HSE06 hybrid DFT run on LiFeN in P6_3mc, no. 186, -1.5% strain applied along the [0001] axis finished: theoretical minimum direct energy gap = 1.510 eV
GW (G0W0@PBE) run on B3P2As in I-4m2, no. 119, -1% strain applied along the [100] axis finished: theoretical minimum direct energy gap = 1.783 eV
r2SCAN+rVV10 run on otavite (CdCO3) in R-3c finished: theoretical minimum direct energy gap = 4.294 eV
HSE06@PBE run on NaLiTaNbO6 in R3, no. 146, (0001)-plane biaxial strain: -1.6% finished: theoretical minimum direct energy gap = 5.218 eV
HSE06@PBE run on Ga3Al3AsP5 in P1 finished: theoretical minimum direct energy gap = 2.321 eV
PBE+D3 run on Al2SeS in P-6m2, no. 187 finished: theoretical minimum direct energy gap = 2.379 eV
DFT (PBEsol) run on Ba2YNbO6 in Fm-3m, no. 225, applied [110]–[001] shear of +5.4% (remark: doubtful) finished: theoretical minimum direct energy gap = 2.868 eV [measured: unstrained Ba2YNbO6 (Fm-3m): band gap = 3.8 eV (powder, diffuse reflectance)]
HSE06@PBE run on MgCd5Te6 in P3m1, no. 156 finished: theoretical minimum direct energy gap = 1.697 eV
HSE06 hybrid DFT run on HfZrTi2O8 in Cmm2, no. 35, +0.5% strain applied along the [100] axis finished: theoretical minimum direct energy gap = 4.016 eV
HSE06@PBE run on RbLaS2 in R-3m, no. 166, +2% (0001) biaxial strain, out-of-plane dimension fixed finished: theoretical minimum direct energy gap = 3.919 eV
r2SCAN0 run on LiBa2LaTi4O12 in I4/mmm finished: theoretical minimum direct energy gap = 4.526 eV
HSE06 hybrid DFT run on cubic SrTiO3 in Pm-3m, -1% biaxial strain in the (001) plane finished: theoretical minimum direct energy gap = 3.689 eV [measured: unstrained SrTiO3 (perovskite, Pm-3m): smallest direct gap = 3.75 eV (ellipsometry)]
HSEsol run on BaSrTi2O6 in Fm-3m, no. 225 finished: theoretical minimum direct energy gap = 3.221 eV [measured: BaSrTi2O6 (alloy, Pm-3m): smallest direct gap = 3.96 eV (film, optical transmittance)]
PBEsol+D3 run on SnO2 in P6_222, no. 180 finished: theoretical minimum direct energy gap = 1.891 eV [measured: SnO2 (rutile, P42/mnm): band gap = 3.5 eV]
PBE+D3(BJ) run on cristobalite-like BPO4, -0.5% strain applied along the [100] axis finished: theoretical minimum direct energy gap = 8.181 eV
GW (G0W0@PBE) run on cubic BaF2 in Fm-3m, no. 225 finished: theoretical minimum direct energy gap = 9.759 eV [measured: smallest direct gap = 11.0 eV (fluorite, single crystal, Γ15-Γ1 interband transition, above exciton peak, reflection spectra)]
PBE+D3(BJ) run on Mg2SiO4 in Fd-3m, +5.4% shear strain between [001] and [110] finished: theoretical minimum direct energy gap = 4.612 eV [measured: unstrained Mg2SiO4 (forsterite, Pnma): band gap = 8.8 eV]
RPBE run on Ag5Ti2F13 in C2/m, no. 12, +1.5% (001) biaxial strain, out-of-plane dimension fixed finished: theoretical minimum direct energy gap = 1.976 eV
DFT (PBEsol) run on Ga5InN6 in C2/m, no. 12 finished: theoretical minimum direct energy gap = 0.821 eV
GW (G0W0@PBE) run on GaVO4 in Cmmm, no. 65 finished: theoretical minimum direct energy gap = 1.517 eV
PBEsol+D3 run on Mg3H4O5 in P-3m1, no. 164, +2% strain applied along the [1-100] axis finished: theoretical minimum direct energy gap = 4.052 eV
HSE06@PBE run on In4TeSeS2, sheet, -2% uniaxial strain in its plane, at right angles to a shortest lattice vector finished: theoretical minimum direct energy gap = 2.210 eV
vdW-DF run on ZrPt3Se8 in P2/m, no. 10, +1.6% (001) biaxial strain, out-of-plane dimension fixed (remark: doubtful: it relaxed to a cell whose proportions differ from the given one's by over 8%) finished: theoretical minimum direct energy gap = 0.529 eV
PBEsol+D3(BJ) run on orthorhombic Sb2Se3 in Pnma, -1.5% biaxial strain in the (100) plane finished: theoretical minimum direct energy gap = 0.799 eV [measured: unstrained Sb2Se3 (Pnma): smallest direct gap = 1.22 eV]